DFT results

1. ZnCN2 (space group I-42d): HSE06 cell volume per atom 13 A^3/atom; vs measured: volume 13.16 Å³/atom (293 K, diffraction)